First-principles data

compound, symmetry, case, functional, remark, result, measured
Cd2HgS2Se, Cm, -, PBE, -, heat of formation -0.46 eV/atom, -
GeTi3, Pm-3n, -, PET-OMat-S (machine-learned potential), -, vL (polycrystal) 5.636 km s⁻¹; aggregate shear-wave velocity VS 2.890 km s⁻¹; θD from elastic constants 382.0 K, -
La2LuO6Y, P3m1, +1% uniaxial strain along [11-20], PBE, -, strain energy per atom 0.138 meV atom⁻¹; longitudinal stress in uniaxial tension (+) or compression (−) 0.333 GPa, -
GeRb8S8Sn, F-43m, -, HSE06@PBE, -, theoretical VBM–CBM gap 3.16 eV, -
AgLaOS, P4/nmm, -, PBE, -, heat of formation -1.98 eV/atom, -
Fe2Pt3Ni, P2/m, +3% shear strain between [001] and [010], PBEsol, -, electronic density of states near the Fermi level (within about 0.2 eV) 0.970 states/eV per atom; spin polarization ratio near the Fermi energy -54.41 %; largest atomic spin magnetic moment 3.031 Bohr magnetons, -
zincblende GeSi, F-43m, -, rVV10, doubtful: it includes the strain energy of another functional's geometry, relative energy E_rel (reference: P63mc structure) -13.34 meV atom⁻¹, -
N5Ta4, I4/m, -2% biaxial strain in the (110) plane, PBEsol, -, electronic density of states near the Fermi level (within about 0.2 eV) 0.170 states/eV per atom; strain energy per atom 20.28 meV atom⁻¹; mean in-plane stress σ∥ (positive = tensile) -14.92 GPa, -
hcp Y, -, -, r2SCAN, -, electronic density of states near the Fermi level (within about 0.2 eV) 1.874 states/eV per atom; avg. Fermi velocity vF 2.782 10⁵ m/s, -
BaMg2P2, P-3m1, +1.2% biaxial strain in the (10-10) plane, MACE-MPA-0+D3(BJ) (machine-learned potential), -, atomic volume 24.5 Å³ per atom, -
SnSi5C6, P3m1, -, GFN1-xTB (tight binding), -, hole effective mass (harmonic mean over directions) 1.193 m₀; polycrystalline shear modulus in the Voigt-Reuss-Hill approximation 123.8 GPa; E_Hill 308.1 GPa; elastic modulus C11 396.1 GPa; elastic modulus C12 127.3 GPa, -
As2BIn, P-4m2, +1.5% biaxial strain in the (001) plane, LDA, -, electronic density of states near the Fermi level (within about 0.2 eV) 0.035 states/eV per atom; strain energy per atom 3.661 meV atom⁻¹; mean in-plane stress σ∥ (positive = tensile) 1.976 GPa, -
CNa2O3, C2/m, -, r2SCAN, -, CBM effective mass 0.61 m₀, -
Bi2MnSr, I-4m2, +1.5% uniaxial strain along [110], PBEsol, -, average lateral strain -0.424 %, -
Al5As6In, Cm, -, PBEsol, doubtful, length of lattice vector b 12.19 angstrom, -
HfSSe, P3m1, -, rev-vdW-DF2, -, atomic volume 23.4 Å³ per atom, -
ClLuO, P4/nmm, on the lattice of LaOCl, LDA, -, mean NN distance 2.547 angstrom; average distance from the Lu site to its 4 nearest neighbors 2.244 angstrom, -
simple cubic Sn, -, -, PBEsol, -, atomic volume 28.0 Å³ per atom, "Sn (I41/amd): volume = 27.06 Å³/atom (298 K, diffraction)"
Ge2HfTi, Pmma, "+3% biaxial strain in the (001) plane, other dimensions held", PBEsol, doubtful, strain energy per atom 29.21 meV atom⁻¹, -
Bi2InSbTe6, -, sheet, r2SCAN, doubtful, ionization potential (IP) 5.43 eV, -
Cd3Mn2Te5, R-3m, -, MACE-MPA-0 (machine-learned potential), not the ground state, heat of formation -0.24 eV/atom, -
HfO4Zr, P-4m2, "+2% uniaxial strain along [100], other dimensions held", PBE, -, theoretical VBM–CBM gap 4.09 eV, -
NbTi2Al6, C222, -, r2SCAN, -, electronic density of states near the Fermi level (within about 0.2 eV) 0.984 states/eV per atom, -
NbP, P-6m2, -, MACE-MPA-0 (machine-learned potential), -, atomic volume 15.5 Å³ per atom, -
HgSe2Zn, P-4m2, -, r²SCAN+rVV10, -, theoretical smallest valence-to-conduction band gap at the same k-point 0.351 eV, -
zincblende AsIn, F-43m, -0.8% biaxial strain in the (001) plane, GFN1-xTB (tight binding), -, lowest zone-centre optic mode frequency (negative when imaginary) 229.5 1/cm, -
O4ScTa, Cmmm, -, PBE, -, "lowest zone-centre optic mode frequency (negative when imaginary) -42.92 1/cm; relative permittivity εr (electronic contribution, averaged over directions) 5.282; directionally averaged long-wavelength refractive index 2.298", -
AlCo2Mo, Fm-3m, "+3% uniaxial strain along [001], other dimensions held", LDA, -, net magnetization 0.44 μB per atom, -
4H-SiC, P63mc, -1.5% biaxial strain in the (0001) plane, GW (G0W0 from PBE), -, theoretical smallest valence-to-conduction band gap at the same k-point 4.230 eV, "unstrained SiC (cubic, F-43m): smallest direct gap = 6.0 eV (300 K)"
B4W, Immm, -, PET-OMat-S (machine-learned potential), without LO-TO splitting, highest phonon wavenumber at q = 0 (without LO–TO splitting) 812 1/cm, -
Zr2GeSiO8, Pmmm, -, PBEsol, -, heat of formation -2.69 eV/atom, -
In2N4ScY, Imma, Imma order with 62% unlike pairs, AM05, doubtful: the gap is so narrow that the bands may be inverted, hole effective mass (harmonic mean over directions) 0.594 m₀, -